V2Te2O7F2 (P-1) | constrained RPA (on PBEsol's bands without spin) | U_cRPA/W for the frontier d states 4.46 | cRPA Hubbard U for the frontier d bands 2.5 eV
ThPtSn (F-43m) | r2SCAN+rVV10 | formation energy per atom -1.17 eV atom⁻¹
cesium chromium trichloride (CsCrCl$_{3}$) (No. 15) | r2SCAN+U | atomic volume 28.8 A^3/atom; vs measured: CsCrCl3 (P63mc): volume 28.38 Å³/atom (diffraction)
magnesium bismuthate (Bi$_{2}$MgO$_{6}$) (No. 136) | DFT-HSE06 | calculated direct band gap 1.04 eV; vs measured: band gap 1.8 eV (approximate, n-type conducting)
CuTa3S6 (P63/mcm) | r2SCAN+rVV10 | formation energy per atom -1.13 eV atom⁻¹
Tm5Ag12In3 (R-3m) | DFT-PBE | ρ 9.98 g/cm³ | ΔE vs. competing phases 25 meV/atom | electronic DOS g(E$_{F}$) 0.49 per eV per atom
Rb2PbPdF6 (Fm-3m) | DFT-r2SCAN | magnetic moment per atom 0.00 μB/atom
Tl2PtI6 (P4/mnc), compare: mixture | PBE against the same mixture | formation energy from competing phases (GGA-PBE) -22 meV/atom
WMo2Te6 (Cm) | DFT-HSE06 | calculated direct band gap 1.33 eV
Li5CuS3 (I-4m2) | an optimally tuned hybrid (PBE-based) | tuned percentage of short-range HF exchange 27.7 % | ⟨r²⟩ − ⟨r⟩² of the Wannier function used for tuning 0.60 Å²
NiBr$_{4}$ (No. 164) | DFT-HSE06 | calculated direct band gap 1.64 eV
Ta$_{3}$N$_{2}$ (No. 193) | DFT-r2SCAN | ρ 15.10 g/cm³ | ΔE vs. competing phases 284 meV/atom | cohesive energy (E$_{coh}$) 7.57 eV atom⁻¹ | electronic DOS g(E$_{F}$) 0.43 per eV per atom
BiEuO$_{2}$Br$_{2}$ (No. 99) | DFT-PBEsol | Hubbard-I f-to-conduction-band excitation energy 8.6 eV
NbCsN$_{2}$ (No. 122) | r2SCANh | calculated band gap 2.67 eV
Cs2OsO4 (Amm2) | DFT-r2SCAN | magnetic moment per atom 0.00 μB/atom
Ar$_{2}$AgBiF$_{6}$ (No. 225) | DFT-r2SCAN | magnetic moment per atom 0.00 μB/atom
GaZnIrNi (No. 160) | DFT-r2SCAN | ρ 12.49 g/cm³ | cohesive energy (E$_{coh}$) 4.37 eV atom⁻¹ | electronic DOS g(E$_{F}$) 0.40 per eV per atom
Ta$_{2}$EuRbO$_{7}$ (No. 123) | the Hubbard-I limit (on PBEsol, with multiplets scaled to measurement) | charge transfer energy Δ$_{CT}$ from the occupied bands to the 4f shell 1.88 eV | rare-earth valence (Hubbard-I) 3
NaCdSb (Pnma) | DFT-r2SCAN | shear modulus 16 GPa | Young's modulus (Y) 43 GPa
AlNiYSi (No. 36) | DFT-r2SCAN | formation energy per atom -0.72 eV atom⁻¹
Cu$_{2}$PbLiF$_{7}$ (No. 9) | DFT-HSE06 | calculated direct band gap 4.55 eV | ρ 5.23 g/cm³
Y3Co7Ni2 (R3m) | DFT-r2SCAN (remark: the magnetic order is undecided) | maximum magnetic moment on an individual atom 1.76 μB | magnetic polarization J 0.00 T | magnitude of the spin polarization at the Fermi level 0.0 % | min(E$_{non}$-FM) − E$_{FM}$ -3.6 meV per magnetic atom
MgVMnH6 (F-43m) | DFT-r2SCAN | ρ 3.67 g/cm³ | cohesive energy (E$_{coh}$) 2.76 eV atom⁻¹
Ti3Ta3Se8 (P-6) | r2SCAN+rVV10 | atomic volume 21.2 A^3/atom